First-principles data

SrAl4 in I4/mmm, -3% uniaxial strain along [001]
functional: PBE
remark: without LO-TO splitting
highest zone-center phonon: 381 cm⁻¹

SnGe2Si3N8 in Pm, No. 6, -2% uniaxial deformation along [001]
functional: PBE
remark: without LO-TO splitting
highest zone-center phonon: 1017 cm⁻¹

PbZnS2 in P3m1, No. 156
functional: PET-MAD-S 1.6 (machine-learned potential)
remark: doubtful: it relaxed to a cell whose proportions differ from the given one's by over 8%; without LO-TO splitting
highest zone-center phonon: 305 cm⁻¹

GaY2N3 in P3m1
functional: PET-OMAD-S (machine-learned potential)
remark: without LO-TO splitting
highest zone-center phonon: 652 cm⁻¹

Na2HCl in R-3m, No. 166, (0001) biaxial strain, ε = +1%
functional: PBEsol
remark: without LO-TO splitting
highest zone-center phonon: 647 cm⁻¹

Al2Sc2InGa2N7 in Imm2, No. 44
functional: PET-OMAD-S (machine-learned potential)
remark: without LO-TO splitting
highest zone-center phonon: 716 cm⁻¹

La2ZnHfO6 in Fm-3m, No. 225
functional: MACE-MPA-0 (machine-learned potential)
remark: without LO-TO splitting
highest zone-center phonon: 806 cm⁻¹

MgAl2 in Fd-3m, No. 227
functional: PBE
remark: without LO-TO splitting
highest zone-center phonon: 434 cm⁻¹

InY6Li in P-6m2, No. 187
functional: PET-MAD-S 1.6 (machine-learned potential)
remark: without LO-TO splitting
highest zone-center phonon: 294 cm⁻¹

Na2Be2O3 in P2_1/c, No. 14, strained +3.38% in shear between [001] and [010]
functional: PBEsol
remark: without LO-TO splitting
highest zone-center phonon: 824 cm⁻¹

rock-salt MnO in Fm-3m
functional: PBE
remark: not the ground state; without LO-TO splitting
highest zone-center phonon: 267 cm⁻¹
measured: highest zone-centre phonon = 292 cm⁻¹ (antiferromagnetic, rhombohedrally distorted rocksalt, single crystal, 5 K, far-infrared reflectivity)

quartz (SiO2) in P3_221, No. 154, +2% uniaxial deformation along [1-100]
functional: non-SCC DFTB (tight binding)
remark: without LO-TO splitting
highest zone-center phonon: 1186 cm⁻¹
measured: unstrained SiO2 (P3221): highest zone-centre phonon = 1157 cm⁻¹ (1.5 K, infrared reflectivity fit)

zinc-blende GaSb in F-43m, -1% biaxial strain in the (001) plane
functional: PBE
remark: without LO-TO splitting
highest zone-center phonon: 213 cm⁻¹
measured: GaSb (F-43m): highest zone-centre phonon = 226 cm⁻¹ (by Raman scattering, on a bulk sample)

Hg3S2Te in P3m1
functional: PBEsol
remark: without LO-TO splitting
highest zone-center phonon: 268 cm⁻¹

KGdCr2O6 in P4/mmm, No. 123
functional: PET-OMat-S (machine-learned potential)
remark: without LO-TO splitting
highest zone-center phonon: 603 cm⁻¹

wurtzite LiF in P6_3mc, No. 186
functional: vdW-DF-cx
remark: without LO-TO splitting
highest zone-center phonon: 508 cm⁻¹
measured: LiF (Fm-3m): highest zone-centre phonon = 305.2 cm⁻¹